We ran DFT-PBEsol on Na2HfO3 (space group C2/c) and found that its elastic Debye temperature is 327.8 K.
We ran r²SCAN+D3(BJ)-ATM on orthorhombic ScAl$_4$P$_3$Se$_3$ (space group Pmm2) and found that its volume is 23.5 Å³/atom.
When tetragonal Ti$_2$AgZn (space group I4/mmm) is calculated with DFT-HSE06, the computed band gap is 0.00 eV.
When Sr3PdAs4 (space group Immm) is calculated with DFT-PBEsol, the lowest optical phonon at the zone centre (negative if imaginary) is 53.28 cm⁻¹.
We ran DFT-r2SCAN on cubic Y$_3$InO (space group Pm$\bar{3}$m) (in the Y$_3$AlO lattice) and found that its phonon-limited resistivity at 300 K is 27.3 μΩ cm.
We ran DFT-HSE06 on ZrPdSn (space group F-43m) (+2% biaxial strain in the (111) plane, other dimensions held) and found that its computed smallest direct gap is 1.375 eV, its energy relative to the unstrained cell is 15.22 meV/atom and its mean in-plane stress, positive in tension is 5.626 GPa.
When orthorhombic Pd$_4$Ga (space group Cmmm) is calculated with DFT-HSE06, the energy of formation is -0.45 eV/atom.
When trigonal SiGe (space group P3m1) ((0001) plane strained biaxially by +4.5%, remaining dimensions unchanged) is calculated with DFT-r2SCAN (remark: without LO-TO splitting), the top optical phonon is 395 cm-1. As measured, Si0.5Ge0.5 (diamond-type random alloy, Fd-3m) has a highest zone-centre phonon of 490 cm⁻¹ (film, 300 K, Raman scattering).
We ran DFT-r2SCAN on WTlOBr4 (space group C2/m) (+1.6% biaxial strain in the (100) plane) and found that its computed band gap is 0.00 eV.
We ran r²SCAN+rVV10 on Ca2Rh3Cu (space group R-3m) and found that its density of states within about 0.2 eV of the Fermi level is 0.895 states/eV per atom.
We ran PBEsol+DMFT on trigonal Hf$_2$NbSe$_2$Te$_4$ (space group P3m1) (+0.5% strain applied along the [11$\bar{2}$0] axis) and found that its largest lasting moment of a d shell in the paramagnet is 0.275 μB, its largest instantaneous moment of a d shell is 1.787 μB and its mass enhancement of the quasiparticles is 1.135.
When tetragonal Mg$_2$YFe$_2$ (space group I4/mmm) is calculated with DFT-HSE06 (remark: doubtful), the volume is 21.4 Å³/atom.
When tetragonal Rh$_5$Pd (space group P4/mmm) is calculated with DFT-PBEsol, the phonon-limited resistivity at 300 K is 7.4 μΩ cm.
When trigonal CsScCdCl$_6$ (space group P312) is calculated with PET-MAD-S 1.6 (machine-learned potential) (remark: without LO-TO splitting), the top optical phonon is 309 cm-1.
When Sc3VN4 (space group Cmmm) is calculated with DFT-r2SCAN (remark: doubtful: two programs disagree under PBEsol), the largest spin moment on one atom is 1.352 μB.
When rhombohedral MgTe (space group R3m) is calculated with DFT-PBEsol, the volume is 33.4 Å³/atom. When MgTe (P63mc) is measured, the volume is 32.42 Å³/atom (diffraction).